## Cd1 Pb1 Te2 (R-3m), -1.5% equibiaxial strain in (0001)
PBEsol results
calculated bandgap: 0.00 eV

## B2 N1 P1 (R3m)
HSEsol results
calculated bandgap: 0.91 eV

## Ga1 In1 S3 (C2/m)
PBE0@PBE results
calculated bandgap: 2.25 eV
measured: Ga1 In1 S3 (P61): band gap = 2.73 eV (imaging spectroscopic ellipsometry)

## Al1 B3 N4 (Imm2), P = 0.5 GPa
r2SCAN+rVV10 results
calculated bandgap: 3.46 eV

## germania (P41212), P = 6 GPa
LDA results
calculated bandgap: 3.10 eV
measured: GeO2 (rutile, P42/mnm) at ambient pressure: optical gap = 5.35 eV (direct-allowed transition)

## TiW (R3)
rSCAN results
calculated bandgap: 0.00 eV

## Ti2NbTaSi4 (Pmmm)
PBE results
calculated bandgap: 0.00 eV

## S1 Te1 W1 (P-3m1)
HSE06 results
calculated bandgap: 0.64 eV

## Si2GeSn (P3m1), +0.8% biaxial strain in the (11-20) plane
PBEsol results
calculated bandgap: 0.00 eV

## zinc metagermanate (C2/c), under uniaxial strain of +3.6% in the [001] direction
mBJ results
calculated bandgap: 4.28 eV

## titanium disulfide (P-3m1), +0.5% equibiaxial strain in (0001)
PBE+D3(BJ) results
calculated bandgap: 0.00 eV
measured: unstrained TiS2 (CdI2 type, P-3m1): band gap = 0.3 eV (single crystal)

## AgNi2In (F-43m)
r²SCAN results
calculated bandgap: 0.00 eV

## lanthanum chloride (P63/m), in the unit cell of LaBr3
PBE0 results
calculated bandgap: 6.21 eV
measured: LaCl3 (hexagonal, P63/m): band gap = 7.0 eV (single crystal, Ce-doped)

## PtPdTe2Se2 (Pm), at 1 GPa
r²SCAN results
calculated bandgap: 0.00 eV

## 1T-hafnium disulfide (P-3m1), +1% equibiaxial strain in (0001)
PBE+D3(BJ) results
calculated bandgap: 0.89 eV
measured: unstrained HfS2 (P-3m1): band gap = 1.96 eV

## Al1 Cu1 In1 (F-43m), in the unit cell of AuInAl
SCAN results
calculated bandgap: 0.00 eV

## normal spinel magnesium indium oxide
HSE06@PBE results
calculated bandgap: 3.45 eV

## Al1 B5 N5 P1 (P3m1), P = 6 GPa
LDA results
calculated bandgap: 0.00 eV

## ZnSiN2 (P3m1), +0.75% shear strain between [11-20] and [1-100]
PBEsol results
calculated bandgap: 0.76 eV

## ZrTiO4 (I-4m2)
HSE06 results
calculated bandgap: 3.67 eV
measured: ZrTiO4 (alloy, Pbcn): band gap = 3.65 eV (diffuse reflectance at room temperature)

## Ge2 Mg1 O5 W1 (P3m1), P = 0.5 GPa
PBE results
calculated bandgap: 0.00 eV

## Ga6SbBi5 (Pmm2), +0.8% uniaxial strain along [100]
LDA results
calculated bandgap: 0.00 eV

## HfZrTa2O8 (Pm)
HSE06 results
calculated bandgap: 0.00 eV

## As2 F12 Li1 Na1 (R-3m), P = 3 GPa
HSE06@PBE results
calculated bandgap: 7.44 eV